{"formula": "Ga2Al2NP3", "sg": "R3m", "xc": "r2SCAN+D3(BJ)", "enthalpy of formation [eV/atom]": -0.60}
{"formula": "InGa3P3Sb", "sg": "No. 25", "case": "Ge(Sb), on 1 of 4 sublattice sites", "xc": "r2SCAN", "a-axis lattice constant [Å]": 3.935, "lattice parameter b [Å]": 8.141, "unit cell dimension c [Å]": 5.745, "mean dopant-site bond length (CN = 4) [Å]": 2.523, "change in average atomic volume [%]": -1.710}
{"formula": "Au6CuAl2", "sg": "No. 69", "case": "(010) facet, 11.2-Å-thick slab", "xc": "HSE06", "computed band gap [eV]": 0.00}
{"formula": "Mg14CuBi", "sg": "No. 187", "xc": "PBEsol+SOC", "near-Fermi-level density of states (DOS, window half-width ≈ 0.4 eV) [states/eV per atom]": 0.423}
{"formula": "Sc3Te2Se2", "sg": "C2/m", "case": "(001) surface, 13.6 Å film", "xc": "HISS", "computed band gap [eV]": 0.00}
{"formula": "Sc3Zr", "sg": "No. 12", "case": "Nb(Sc) (site 1 of 3), on 1 of 24 sublattice sites", "xc": "PET-OMAD-S (machine-learned potential)", "ΔE_sub [eV]": 0.31}
{"formula": "RbNaPb2As2", "sg": "No. 156", "xc": "PBEsol", "enthalpy of formation [eV/atom]": -0.27}
{"formula": "LaRuCoB2", "sg": "No. 119", "case": "V(B) (q = 0), 25-atom simulation cell, with respect to the elemental phases", "xc": "PBEsol", "defect formation energy [eV]": 2.55}
{"formula": "Sr2PtIn6", "sg": "No. 164", "xc": "SCAN+rVV10", "remark": "doubtful", "near-Fermi-level density of states (DOS, window half-width ≈ 0.2 eV) [states/eV per atom]": 0.558}
{"formula": "Y2Tl2SSe3", "sg": "No. 156", "case": "V(S) (q = 0), 32-atom simulation cell, with respect to the elemental phases", "xc": "SevenNet-0 (machine-learned potential)", "defect formation energy [eV]": 2.90}
{"formula": "YTiPt", "sg": "No. 189", "xc": "r2SCAN+D3(BJ)", "enthalpy of formation [eV/atom]": -0.87}
{"formula": "Zr3TiMo2N6", "sg": "No. 12", "xc": "r2SCAN", "a-axis lattice constant [Å]": 15.75, "lattice parameter b [Å]": 3.053, "unit cell dimension c [Å]": 5.639, "calculated density [g/cm³]": 7.318, "average nearest-neighbor distance [Å]": 2.180, "cell angle beta (conventional cell) [deg]": 90.19}
{"formula": "Hf5C4N", "case": "thin (100)-oriented layer, approx. thickness: 11 Å, orientation: {310} (parent cubic basis), substitution: O for outermost C", "xc": "PBEsol", "average nearest-neighbor distance [Å]": 2.176, "distance between the outermost atomic planes [Å]": 10.06, "nearest-neighbour distance from a substitution site to the rest of the slab [Å]": 2.221}
{"formula": "Sn4PtS3Se7", "sg": "Cm", "case": "sheet, 2 layers", "xc": "HISS", "remark": "doubtful", "ionization energy [eV]": 6.85}
{"formula": "IrCu2Al4", "sg": "No. 65", "case": "V(Ir) (q = 0), 28-atom simulation cell, with respect to the elemental phases", "xc": "r2SCAN", "remark": "doubtful", "defect formation energy [eV]": 3.48}
{"formula": "HfZrNb2Si2", "sg": "I4mm", "case": "(100) surface, 7.6 Å film", "xc": "rev-vdW-DF2", "near-Fermi-level density of states (DOS, window half-width ≈ 0.2 eV) [states/eV per atom]": 1.164}
{"formula": "FeBi2HfO6", "sg": "No. 14", "case": "(010) facet, 6.0-Å-thick slab", "xc": "AM05", "EA [eV]": 3.43}
{"formula": "Zr6CuTe2", "sg": "P-62m", "case": "(10-10) surface, 13.1 Å film", "xc": "HSE06", "computed band gap [eV]": 0.00}
{"formula": "AsSe2", "sg": "No. 12", "xc": "r2SCAN+D3(BJ)", "enthalpy of formation [eV/atom]": -0.07}
{"formula": "HfNi2Si2", "sg": "No. 139", "case": "Cu(Ni), Cu doping level: 10%", "xc": "r2SCAN", "near-Fermi-level density of states (DOS, window half-width ≈ 0.4 eV) [states/eV per atom]": 0.473}
{"formula": "dibarium trisilicate (Ba2Si3O8)", "sg": "No. 14", "xc": "r2SCAN+D4", "remark": "doubtful: it includes the strain energy of another functional's geometry", "enthalpy of formation [eV/atom]": -3.27, "measured": "formation enthalpy = -3.344 eV/atom (298 K, calorimetry)"}
{"formula": "Lu6RuO12", "sg": "No. 148", "case": "F(i) (q = 0), 38-atom simulation cell", "xc": "AM05", "near-Fermi-level density of states (DOS, window half-width ≈ 0.4 eV) [states/eV per atom]": 0.255, "spin polarization ratio near the Fermi energy [%]": 60.62, "net spin magnetisation per cell [μB]": 5.027, "highest spin magnetic moment among all atomic sites [μB]": 1.727}
{"formula": "gray arsenic", "sg": "No. 166", "xc": "HSE06+D3(BJ)", "computed band gap [eV]": 0.00, "measured": "As (grey amorphous): band gap = 1.2 eV (300 K)"}
{"formula": "Rh2In2Sn", "sg": "No. 127", "case": "Si(Sn), on 1 of 6 sublattice sites", "xc": "r2SCAN", "near-Fermi-level density of states (DOS, window half-width ≈ 0.4 eV) [states/eV per atom]": 0.427}
{"formula": "Ti5V7", "sg": "No. 164", "case": "Ta(Ti) (next to 6 V), on 1 of 15 sublattice sites", "xc": "r2SCAN+SOC", "near-Fermi-level density of states (DOS, window half-width ≈ 0.4 eV) [states/eV per atom]": 1.845}
{"formula": "Si4Ge3Sn", "sg": "Amm2", "case": "neutral Si-on-Sn antisite, 32-atom cell, from the pure elements", "xc": "r2SCAN+SOC", "remark": "doubtful: it includes the strain energy of another functional's geometry", "defect formation energy [eV]": -0.59}
{"formula": "barium nickel trioxide (BaNiO3)", "sg": "No. 186", "xc": "BEEF-vdW", "computed largest spacing between adjacent energy levels near the Fermi level [eV]": 1.222, "computed occupied-unoccupied gap [eV]": 1.222}
{"formula": "MgZnO2", "sg": "P-4m2", "case": "(100) surface, 14.6 Å film", "xc": "PBEsol+D3(BJ)", "EA [eV]": 3.79}
{"formula": "Zr2TaSiC4", "sg": "No. 156", "case": "(11-20) facet, 6.8-Å-thick slab", "xc": "HSE06", "computed minimum direct energy gap [eV]": 0.463}
{"formula": "1T-platinum(IV) sulfide", "case": "Bi(Pt), on 1 of 9 sublattice sites", "xc": "vdW-DF-cx", "remark": "doubtful: it relaxed to a cell whose proportions differ from the given one's by over 8%", "net spin magnetisation per cell [μB]": 0.001, "highest spin magnetic moment among all atomic sites [μB]": 0.000}
{"formula": "V6Cr5Al", "sg": "No. 71", "case": "Fe(V) (next to 2 Al, 6 Cr and 6 V), Fe doping level: 16.7%", "xc": "HSE06", "near-Fermi-level density of states (DOS, window half-width ≈ 0.4 eV) [states/eV per atom]": 0.494}
{"formula": "U2Fe2Sn", "sg": "No. 127", "case": "(100) facet, 3.6-Å-thick slab", "xc": "MACE-MPA-0 (machine-learned potential)", "surface formation energy [J/m2]": 1.52}